First-principles data

HfWS4 in #187, in the unit cell of WVS4; r2SCAN; density of states within about 0.2 eV of the Fermi level: 0.120 states/eV per atom
ZnMgSe2 in #156; vdW-DF2; shear modulus (Hill average): 20.19 GPa; Young's modulus (Hill average): 52.18 GPa; elastic constant C11: 68.78 GPa; elastic constant C12: 30.34 GPa; elastic constant C13: 23.87 GPa
LiCs2SbI6 in #225, at p = 1.5 GPa; HSE06; calculated band gap: 2.14 eV
IrCoPt2Si8 in #160; PW91 (remark: doubtful: it includes the strain energy of another functional's geometry); energy of formation: -0.39 eV/atom
Al4ZnCdO8 in #216; TPSS; calculated band gap: 3.24 eV
VTiO4 in #119, (001)-plane biaxial strain: +1.2%; PET-OMat-S (machine-learned potential); volume: 11.7 Å³/atom
Hg2Cd2S2TeSe in #6, +2.4% [001] uniaxial strain; MACE-MPA-0+D3(BJ) (machine-learned potential); energy relative to the unstrained cell: 1.683 meV/atom; uniaxial stress, positive in tension: 0.784 GPa
Mo3Ti in #166; EAM (force field); elastic constant C44: 98.61 GPa; Poisson's ratio (Hill average): 0.295; longitudinal speed of sound in a polycrystal: 6.324 km/s; transverse speed of sound in a polycrystal: 3.412 km/s; elastic Debye temperature: 450.0 K
Cd2SrSb2 in #164; PBE+D3(BJ); energy of formation: -0.48 eV/atom
GaAs (gallium monoarsenide), -1% [111] uniaxial strain; r2SCAN; volume: 22.8 Å³/atom; vs experiment: unstrained GaAs (F-43m): volume 22.59 Å³/atom (diffraction)
SiGeO4 in #1, at p = 2 GPa; PBEsol (remark: doubtful); hole mass (harmonic mean over directions): 2.931 m_e
brookite TiO2 in Pbca, -1.5% uniaxial strain along [010]; PBE; volume: 11.0 Å³/atom; vs experiment: unstrained TiO2 (Pbca): volume 10.72 Å³/atom (diffraction)
AlNbTiC in #164; PET-MAD-S 1.6 (machine-learned potential); volume: 14.2 Å³/atom
HfSiC2 in #186, (0001)-plane biaxial strain: +1.6%; PBEsol; hole mass (harmonic mean over directions): 0.524 m_e; mean in-plane stress, positive in tension: 4.076 GPa
α-elemental boron in #166, -1.5% [1-100] uniaxial strain; PET-MAD-S 1.6 (machine-learned potential); energy relative to the unstrained cell: 2.129 meV/atom; uniaxial stress, positive in tension: -6.449 GPa
ZrTiO4 in I-4m2, on the lattice of HfZrO4; HSE06; calculated smallest direct gap: 3.781 eV; vs experiment: unstrained ZrTiO4 (alloy, Pbcn): band gap 3.65 eV (diffuse reflectance at room temperature)
TiZrNb2O8 in #25; RPBE+U; net moment: 0.07 μB/atom
Mg4VN4 in P-43m, +2.4% biaxial strain in the (001) plane, other dimensions held; r2SCAN+rVV10; net moment: 0.11 μB/atom
InCa2LiO4 in #123; PBE; lattice constant a: 4.086 Å; lattice constant c: 6.469 Å; density: 4.088 g/cm³; mean distance to the nearest neighbour: 2.149 Å
AgYTe2 in #113, -2% [110] uniaxial strain; PBE0@PBE; calculated band gap: 2.21 eV
InBPSb in #160; PET-OMat-S (machine-learned potential); energy of formation: 0.11 eV/atom
full-Heusler GaMnCo2; PET-OMat-S (machine-learned potential); bulk modulus: 196 GPa
InSc5N6 in #12; PW91 (remark: doubtful: it includes the strain energy of another functional's geometry); energy of formation: -1.58 eV/atom
Sn6SSe2Te3 in #12, in the unit cell of Ge6SSe2Te3; PBE; calculated band gap: 0.00 eV
WSSe in #187, (0001)-plane biaxial strain: -1%; LDA+SOC; mean electron mass: 0.46 m_e
Al2Ga3InN6 in #8, +2% [100] uniaxial strain; PBEsol; hole mass (harmonic mean over directions): 0.514 m_e; energy relative to the unstrained cell: 3.592 meV/atom; uniaxial stress, positive in tension: 5.027 GPa
K2MnF4 (dipotassium manganese tetrafluoride) in #139; LDA; energy of formation: -2.80 eV/atom
tetragonal germanium disulphide in #122; LDA; volume: 22.0 Å³/atom; vs experiment: volume 22.88 Å³/atom (diffraction)
Mo2SSeTe2 in #156, (0001)-plane biaxial strain: -2%; r2SCAN+rVV10; volume: 21.6 Å³/atom
Pb2CGe in Cm; r2SCAN; energy of formation: 0.88 eV/atom
In4SrBaP4 in #164, in the unit cell of BaSrIn4As4; PBE; mean distance to the nearest neighbour: 2.849 Å; mean distance from the P site to its 3 nearest neighbours: 2.747 Å
Ge4SSe3 in #6, (001)-plane biaxial strain: +1%; GLLB-SC; mean electron mass: 0.28 m_e